At the MACE-MPA-0 (machine-learned potential) level, CoPt2Ni9 [P4/mmm] shows a softest optical mode frequency at q = 0 (negative if unstable) of 83.62 1/cm.
At the GW (G0W0@HSE06) level, Ge3ZrO8 [P-42m] shows a theoretical band gap of 4.16 eV.
According to EAM (force field), Ti5Cu6Al [Immm] (remark: doubtful: it relaxed to a cell whose proportions differ from the given one's by over 8%) has a volume per atom of 14.7 Å^3/atom.
At the r2SCAN level, Ru2PdNiSiGe3 [P1] (P1 order with 50% unlike pairs) shows a DOS within ~0.4 eV of E_F of 0.333 states/eV per atom and a total energy with respect to the Cm-ordered phase of -0.861 meV atom⁻¹.
According to CHGNet 0.3.0 (machine-learned potential), Fe5Co2Pt [R3m] (+1.5% biaxial strain in the (0001) plane) has a volume per atom of 12.4 Å^3/atom.
At the PBEsol level, Ta2NbMo5 [I4/mmm] (remark: without LO-TO splitting) shows a maximum zone-center phonon frequency (no LO-TO splitting) of 265 1/cm.
According to WC, NaCrSe2 [P-3m1] (at 3 GPa) has a volume per atom of 19.4 Å^3/atom. Experimentally, NaCrSe2 (R-3m) at ambient pressure has a volume of 20.50 Å³/atom (300 K, diffraction).
At the LAK level, Th4N2Sb2SO [C222] shows a direction-averaged hole mass m_h (harmonic mean) of 0.319 mₑ.
According to r2SCAN, NaLi2MoO4 [I-42m] has a density of 3.554 g/cm^3, an average nearest-neighbor distance ⟨d_NN⟩ of 1.941 Å, an a-axis length of 5.229 Å, a length of lattice vector c of 6.726 Å and a mean distance between the molybdenum site and the 4 closest atoms of 1.841 Å.
At the r2SCAN level, MnP-type VS (+1.6% uniaxial strain along [100]) shows an a-axis length of 5.941 Å, a length of lattice vector c of 5.724 Å, a density of 5.074 g/cm^3, an average nearest-neighbor distance ⟨d_NN⟩ of 2.332 Å, a shortest V–neighbor distance in the first coordination shell of 2.332 Å and a longest V bond length in the first coordination shell of 2.523 Å. In the lab, VS (Pnma) shows a = 5.854, b = 3.31, c = 5.825 Å (diffraction, on the paper's own axes). In the lab, unstrained VS (phase not stated) shows a density of 4.89 g/cm³ (specific gravity).
At the HSE06+D3 level, PbH4 [C2/c] (at 1 GPa) shows a theoretical band gap of 5.11 eV.
At the MS-PBEl level, hexagonal WC (-0.75% biaxial strain in the (11-20) plane) shows a volume per atom of 10.3 Å^3/atom. In experiments on unstrained WC (P-6m2), the volume is 10.32 Å³/atom (diffraction).